{"compound": "TaWTi2C4", "space_group": "#156", "method": "r2SCAN+SOC", "heat of formation [eV per atom]": -0.28}
{"compound": "CaSc2ZrO6", "space_group": "R3", "method": "r²SCAN", "remark": "without LO-TO splitting", "highest phonon wavenumber at q = 0 (without LO–TO splitting) [cm^-1]": 660}
{"compound": "GaAl2BN4", "space_group": "I-4", "system": "-1% biaxial strain in the (001) plane", "method": "AM05", "calculated smallest direct gap [eV]": 3.063}
{"compound": "LuMgNO", "space_group": "#123", "system": "+1% biaxial strain in the (110) plane", "method": "rSCAN", "calculated bandgap energy [eV]": 1.32}
{"compound": "BNbO4", "space_group": "F-43m", "method": "PBEsol", "remark": "doubtful", "m_h* (harmonic average over directions) [m_0]": 2.066}
{"compound": "YGeNO2", "space_group": "#74", "method": "MACE-MPA-0 (machine-learned potential)", "remark": "without LO-TO splitting", "highest phonon wavenumber at q = 0 (without LO–TO splitting) [cm^-1]": 721}
{"compound": "SiO2 (silica)", "space_group": "#14", "method": "r²SCAN", "remark": "without LO-TO splitting", "highest phonon wavenumber at q = 0 (without LO–TO splitting) [cm^-1]": 1214, "experiment": "SiO2 (rutile (stishovite), P42/mnm): highest zone-centre phonon = 967 cm⁻¹ (Raman scattering)"}
{"compound": "rutile SnO2", "space_group": "P42/mnm", "system": "+2.4% shear strain between [001] and [110]", "method": "r²SCAN", "strain energy per atom [meV per atom]": 2.163, "σ_shear [GPa]": 2.389}
{"compound": "CsSbCl6 (cesium hexachloroantimonate)", "space_group": "#148", "system": "+1.2% biaxial strain in the (0001) plane", "method": "r2SCAN+D3(BJ)-ATM", "remark": "without LO-TO splitting", "highest phonon wavenumber at q = 0 (without LO–TO splitting) [cm^-1]": 324}
{"compound": "HgBe3S2Te2", "space_group": "#156", "method": "HSE06", "atomic volume [Å³/atom]": 23.9}
{"compound": "TiCu2Si", "space_group": "#123", "method": "PBEsol", "remark": "without LO-TO splitting", "highest phonon wavenumber at q = 0 (without LO–TO splitting) [cm^-1]": 394}
{"compound": "ScGaAl2N4", "space_group": "P3m1", "system": "-0.5% uniaxial strain along [0001]", "method": "PBEsol on HSE06 bands+SOC", "directionally averaged electron mobility at room temperature [cm²/Vs]": 44.72, "μ_e along the stress axis at room temperature [cm²/Vs]": 0.169, "electron mobility μ_e at room temperature averaged over directions normal to the stress axis [cm²/Vs]": 67.00, "μ_p at room temperature (isotropic average) [cm²/Vs]": 20.40, "longitudinal hole mobility μ_h (along the stress, T = 300 K) [cm²/Vs]": 0.085, "mean transverse hole mobility μ_h (⊥ loading axis, T = 300 K) [cm²/Vs]": 30.56}
{"compound": "Al2Ga3P4Sb", "space_group": "R3m", "method": "SevenNet-l3i5 (machine-learned potential)", "remark": "without LO-TO splitting", "highest phonon wavenumber at q = 0 (without LO–TO splitting) [cm^-1]": 395}
{"compound": "Rb2BaPtO4", "space_group": "I-4m2", "method": "HSE03", "lowest q = 0 optical phonon frequency ν_opt (minus sign if imaginary) [cm^-1]": -47.78}
{"compound": "Pd5Pb", "space_group": "#155", "method": "PBEsol+SOC", "mean density of states in a window of roughly ±0.2 eV centred on E_F [states/eV per atom]": 0.705}
{"compound": "TaP (tantalum phosphide)", "space_group": "#63", "method": "r²SCAN", "remark": "doubtful", "lowest q = 0 optical phonon frequency ν_opt (minus sign if imaginary) [cm^-1]": 45.41}
{"compound": "GaGeO3", "space_group": "#162", "method": "HSE06+BSE", "refractive index at 589 nm including excitonic effects": 1.978}
{"compound": "Cu2NiSiS3Te", "space_group": "Cm", "method": "r2SCAN+rVV10", "mean density of states in a window of roughly ±0.2 eV centred on E_F [states/eV per atom]": 0.316, "spin polarisation of the electronic states near the Fermi level [%]": -72.35, "highest spin magnetic moment among all atomic sites [μ_B]": 1.187}
{"compound": "ScZnPO", "space_group": "#166", "method": "MACE-MPA-0+D3(BJ) (machine-learned potential)", "atomic volume [Å³/atom]": 14.4}
{"compound": "HfZrSnTe6", "space_group": "#156", "method": "LDA (VWN)", "mean density of states in a window of roughly ±0.2 eV centred on E_F [states/eV per atom]": 0.320}
{"compound": "ordered Mg0.5Zn0.5S", "space_group": "#160", "system": "-4.5% biaxial strain in the (0001) plane", "method": "r²SCAN", "out-of-plane strain ε_⊥ for the (0001) orientation [%]": 3.142}
{"compound": "RbGe", "space_group": "P-62m", "method": "HSE06", "calculated bandgap energy [eV]": 1.65}
{"compound": "PbCdSn2Se4", "space_group": "#47", "system": "+2.25% shear strain between [100] and [010]", "method": "r²SCAN", "strain energy per atom [meV per atom]": 0.608, "σ_shear [GPa]": 0.342}
{"compound": "thortveitite-type scandium pyrogermanate", "system": "+1.5% biaxial strain in the (100) plane", "method": "MACE-MPA-0+D3(BJ) (machine-learned potential)", "lowest q = 0 optical phonon frequency ν_opt (minus sign if imaginary) [cm^-1]": -57.82}